Calculated properties

Formula, Space group, Case, Theory, Remark, Average volume per atom [Å^3/atom], experimental value
Al4As3Sb, Cm, -, GFN1-xTB (tight binding), -, 22.5, -
Sn5MgO6, P4mm, +1.6% isotropic strain within the (001) plane, LDA, -, 17.0, -
MnWCoNi, Fmmm, +0.75% isotropic strain within the (001) plane, LDA, -, 11.3, -
CoBr2, P-3m1, -, rev-vdW-DF2, -, 23.7, -
SnSi7, P3m1, +1% isotropic strain within the (0001) plane, PET-MAD-S 1.6 (machine-learned potential), -, 22.2, -
Sn3Ge2SiN8, Pm, -1.5% [100] uniaxial strain, SevenNet-l3i5 (machine-learned potential), -, 14.2, -
PtPdGeSi, P2_1/m, -, PBEsol, -, 15.4, -
NdMnO3, Pm-3m, -, PBEsol, not the ground state, 10.9, "NdMnO3 (Pnma): volume = 11.67 Å³/atom (323 K, diffraction)"
Zr3HfO8, Pmm2, +3% [001] uniaxial strain, PET-MAD-S 1.6 (machine-learned potential), -, 11.5, -
KFeSe2, C2/c, -1.5% isotropic strain within the (001) plane, PET-OMat-S (machine-learned potential), not the ground state, 27.3, -
CdZnSSe, P3m1, -, PBEsol, -, 23.4, -
GaAl3P2As2, Pm, +1.6% [001] uniaxial strain, PBEsol, -, 21.8, -
NiSbTe4, P2/m, +0.8% uniaxial strain along [100], LDA, -, 26.0, -
Ti3Mo3Co7, R3m, -1.5% biaxial strain in the (11-20) plane, PBEsol, -, 12.0, -
InGaAs2, P3m1, -, PET-OMat-S+D3(BJ) (machine-learned potential), -, 25.8, -
NiO, R-3m, +1% isotropic strain within the (0001) plane, PBEsol, -, 8.8, unstrained NiO (Fm-3m): volume = 9.12 Å³/atom (diffraction)